Calculated properties

* CdAl2O4 (P-42m): RPA@r2SCAN E$_{f}$ -2.63 eV atom⁻¹ [experimental value: CdAl2O4 (Fd-3m): formation enthalpy -1917 kJ/mol, or -2.838 eV/atom (298 K, Kubaschewski's thermochemical tables)]
* Ti$_{2}$NbMn$_{3}$ (P4/mmm): PET-OMat-S (machine-learned potential) elastic tensor component C$_{44}$ 46.45 GPa, isotropic Poisson ratio (VRH) 0.333, polycrystalline longitudinal sound velocity 6.000 km/s, polycrystalline transverse sound velocity 3.004 km/s, Debye temperature from elastic wave velocities 419.3 K
* SnS$_{2}$ (P2$_{1}$/c): DFT (PBEsol) CBM effective mass 0.28 m0
* Pb$_{2}$CdSnS$_{4}$ (P4mm), +1.5% (001) biaxial strain, out-of-plane dimension fixed: DFT (PBEsol) calculated bandgap energy 0.00 eV
* Fe$_{2}$O (P$\bar{3}$m1): DFT (r2SCAN) net spin moment 2.26 μ_B/atom
* FeGe$_{2}$F$_{6}$ (P$\bar{1}$), (001) in-plane biaxial strain of -2%: optPBE-vdW net spin moment 0.44 μ_B/atom
* HfNbCSi (P-3m1): SOGGA DOS within ~0.2 eV of E$_{F}$ 0.347 states/eV per atom
* Mg$_{3}$Cd$_{2}$HgTe$_{6}$ (Cm): DFT (r2SCAN) CBM effective mass 0.14 m0
* Fe$_{4}$CoPd$_{2}$Ni (I4/mmm), (001) in-plane biaxial strain of +2.4%: DFT (PBEsol) a-axis length 5.273 Å, lattice constant c 7.057 Å, theoretical density 9.376 g/cc, average nearest-neighbor distance 2.567 Å, shortest Pd nearest-neighbour distance 2.567 Å, distance from Pd to its farthest first-shell neighbor 2.636 Å
* TiFe$_{2}$In (P4/mmm): DFT (PBEsol) calculated bandgap energy 0.00 eV
* Ca$_{2}$SnO$_{4}$ (Pbam), (100) in-plane biaxial strain of +3%: DFT (r2SCAN) calculated bandgap energy 3.16 eV [experimental value: unstrained Ca2SnO4 (Pbam): band gap 5.05 eV]
* h-WO$_{3}$ (P6/mmm), (11$\bar{2}$0) in-plane biaxial strain of +2%: DD-RSH-CAM calculated bandgap energy 1.80 eV [experimental value: WO3 (hexagonal, P6/mmm): band gap 2.74 eV (nanostructure, UV-vis diffuse reflectance)]